DFT results

| crystal | symmetry | functional | remark | result | measured |
|---|---|---|---|---|---|
| ZrTi2B6 | R-3m, #166 | DFT-PBE | - | formation energy -1.0 eV atom⁻¹ | - |
| WRuGe2 | Fm-3m, #225 | DFT-PBEsol | - | lowest optical-branch frequency at the BZ center (negative for an imaginary mode) 62.99 1/cm | - |
| InGa2P2As | P3m1, #156 | DFT-PBEsol | - | lowest optical-branch frequency at the BZ center (negative for an imaginary mode) 53.15 1/cm; average lattice thermal conductivity at 300 K 29.61 W m-1 K-1; in-plane (⊥ c) lattice thermal conductivity at 300 K 31.62 W m-1 K-1; c-axis lattice thermal conductivity at 300 K 25.60 W m-1 K-1; mean phonon thermal conductivity κph at 300 K, excluding phonon-isotope scattering 30.17 W m-1 K-1 | - |
| SnSi3 | P3m1, #156 | PET-OMAD-S (machine-learned potential) | - | compression modulus 70 GPa | - |
| L12 AuCu3 | - | PBE+SOC | - | calculated bandgap energy 0.0 eV | band gap = 0 eV (a metal, no gap) |
| tetragonal PbTiO3 | P4mm, #99 | DFT (LDA) | doubtful: it relaxed to a cell whose proportions differ from the given one's by over 8% | atomic volume 12 Å³ per atom | volume = 12.63 Å³/atom (diffraction) |
| Ga3AlAs4 | I-42m, #121 | DFT (LDA) | - | hole effective mass mh* harmonically averaged over directions 0.118 m_0 | - |
| NbSiAs | P4/nmm, #129 | DFT (r2SCAN) | - | atomic volume 16 Å³ per atom | volume = 16.04 Å³/atom (diffraction) |
| Mg2SSe | P3m1, #156 | DFT-PBEsol | - | calculated density 2.731 g/cc; mean distance to the closest neighbouring atom 2.478 Å; unit-cell edge length a 4.119 Å; unit-cell edge length c 6.606 Å; average distance from the Mg site to its 4 nearest neighbors 2.509 Å | - |
| ScYN2 | P4/nmm | SevenNet-0 (machine-learned potential) | - | compression modulus 181 GPa | - |
| c-BN | - | GLLB-SC | - | average electron effective mass 0.39 m_0 | - |
| Pd2ZrSi2 | I4/mmm, #139 | DFT-PBEsol | - | elastic stiffness constant C33 285.1 GPa; elastic stiffness constant C44 66.10 GPa; Poisson's ratio (Hill) 0.346; isotropic aggregate VP 5.787 km s⁻¹; vt (polycrystal) 2.807 km s⁻¹; θD^el 376.2 K | - |